First-principles data

compound & space group & case & method & remark & result & observed \\
\hline
Ti$_{3}$Se$_{4}$Te$_{2}$ & P-3m1 & point defect Sb$_{Te}$, 1 in 8 & GGA-PBEsol & doubtful: it includes the strain energy of another functional's geometry & substitutional energy 0.87 eV & - \\
AlIn$_{5}$N$_{6}$ & R3 & - & r²SCAN & - & calculated largest energy gap near the Fermi level 0.626 eV; calculated energy gap between occupied and unoccupied states 0.626 eV & - \\
Ti$_{2}$CO & R-3m & - & GGA-PBEsol & - & formation energy from the elements -1.87 eV per atom & - \\
Al$_{3}$CuPt & P3m1 & neutral point defect Al$_{Pt}$, 30-atom cell & GGA-PBE & - & average outward breathing displacement of the defect's nearest neighbours 0.035 Å; displacement d$_{max}$ of the most displaced host atom 0.206 Å & - \\
ZrHf$_{5}$C$_{6}$ & C2/m & - & optB88-vdW & - & N(E) within ~0.4 eV of E$_{F}$ 0.143 states/eV per atom & - \\
Cu$_{3}$Mg & R-3m & (11-20) face, 8.1 Å film & revPBE & doubtful: it includes the strain energy of another functional's geometry & surface energy σ 1.03 J/m2 & - \\
Nb$_{3}$Ta$_{2}$CN$_{4}$ & P3m1 & - & r²SCAN & - & N(E) within ~0.4 eV of E$_{F}$ 0.279 states/eV per atom & - \\
galena (lead sulphide) & - & (001) face, 11.8 Å film & HSE06 & - & ionization potential 4.73 eV & PbS (Fm-3m): ionisation energy = 5 eV (photoemission threshold) \\
NiCoGeSi & Pmc2$_{1}$ & (010) face, 17.2 Å film & SevenNet-l3i5 (machine-learned potential) & - & surface energy σ 1.76 J/m2 & - \\
HfNb5N6 & P-6m2 & O substituting for N (site 3 of 3), 5.56% O & r²SCAN & - & unit-cell parameter a 2.988 Å; unit-cell parameter c 16.76 Å; avg. dopant–NN distance (6 neighbors) 2.259 Å; change in average atomic volume 0.166 % & - \\
β-trisilicon tetranitride & - & - & SevenNet-l3i5+D3(BJ) (machine-learned potential) & - & V/N 10.4 Å³/atom & volume = 10.39 Å³/atom (150 K, diffraction) \\
InGaS2 & P-6m2 & Cd substituting for In, 25% Cd & r2SCAN+D3(BJ) & doubtful & net spin magnetic moment per cell 0.219 μ_B; maximum site-projected spin moment 0.045 μ_B & - \\
ordered In$_{0.5}$Ga$_{0.5}$As$_{0.5}$Sb$_{0.5}$ & P3m1 & - & GGA-PBE & - & unit-cell parameter a 4.371 Å; unit-cell parameter c 7.264 Å & - \\
WSe2 & - & sheet & GGA-PBEsol & - & calculated bandgap energy 1.68 eV & - \\
ordered Zr$_{0.5}$Ti$_{0.5}$S$_{2}$ & P-3m1 & - & HSE06 & - & calculated largest energy gap near the Fermi level 0.756 eV; calculated energy gap between occupied and unoccupied states 0.756 eV & - \\
RuOsB$_{4}$ & Pmm2 & (110) face, 4.9 Å film & GGA-PBEsol & - & N(E) within ~0.2 eV of E$_{F}$ 0.390 states/eV per atom & - \\
orthorhombic PtSi & Pnma & (100) surface, 11.2 Å film & RPBE & - & N(E) within ~0.2 eV of E$_{F}$ 0.277 states/eV per atom & - \\
Mn3W & Fm-3m & - & SevenNet-0 (machine-learned potential) & - & incompressibility 230 GPa & - \\
Mg2CeLa & Fm-3m & - & WC & - & calculated bandgap energy 0.00 eV & - \\
PbSnZr$_{2}$Ba$_{4}$O$_{12}$ & I4/mmm & - & SevenNet-0 (machine-learned potential) & - & V/N 15.5 Å³/atom & - \\
Cs2Tl2Cl3F3 & R3m & Pb substituting for Tl (site 1 of 2), 1 in 6 & GGA-PBE & doubtful: the moment doesn't fit the electron count, so bands are partly filled on this k-mesh & net spin magnetic moment per cell 0.556 μ_B; maximum site-projected spin moment 0.083 μ_B & - \\
NaZnSb (sodium zinc antimonide) & P4/nmm & point defect Au$_{Zn}$, 1 in 8 & GGA-PBE & doubtful: it includes the strain energy of another functional's geometry & substitutional energy -0.02 eV & - \\
ordered Ta$_{0.5}$Nb$_{0.5}$N & Cmc2$_{1}$ & point defect Mo$_{Ta}$, 1 in 8 & GGA-PBEsol & - & substitutional energy 1.36 eV & - \\
TaNSe & P21/c & - & PET-OMat-S (machine-learned potential) & - & formation energy from the elements -0.71 eV per atom & - \\
ordered CdS$_{0.125}$Se$_{0.5}$Te$_{0.375}$ & P3m1 & point defect Au$_{Cd}$ (site 7 of 8), 12.5% Au & HSEsol & - & calculated energy gap between occupied and unoccupied states 0.000 eV & - \\
IrCo2NiSi4 & Pm & - & GGA-PBEsol & - & N(E) within ~0.4 eV of E$_{F}$ 0.381 states/eV per atom & - \\
SnGeO4 & Cmmm & (100) surface, 6.5 Å film & vdW-DF-cx & - & ionization potential 8.05 eV & - \\
body-centered cubic tantalum metal & - & substitutional vanadium, 1 in 32 & PET-OMat-S (machine-learned potential) & - & substitutional energy 0.20 eV & - \\
MgNSe$_{3}$ & R-3 & free-standing 2D crystal, 1 layer & LDA & doubtful: it includes the strain energy of another functional's geometry & formation energy from the elements -0.01 eV per atom & - \\
ordered Hf$_{0.75}$Zr$_{0.25}$O$_{2}$ & P1 & neutral point defect v$_{Hf}$ (site 1 of 3), 24-atom cell, from the pure elements & SevenNet-l3i5 (machine-learned potential) & - & defect formation energy 15.99 eV & - \\
AlAs (aluminium arsenide) & I-4m2 & neutral point defect v$_{As}$, under -1% of biaxial strain in the (001) plane, 32-atom cell, Al-rich & LDA & doubtful: it includes the strain energy of another functional's geometry & defect formation energy 3.08 eV & - \\
rutile tungsten(IV) oxide & P4$_{2}$/mnm & - & GGA-PBEsol & - & N(E) within ~0.2 eV of E$_{F}$ 0.245 states/eV per atom & - \\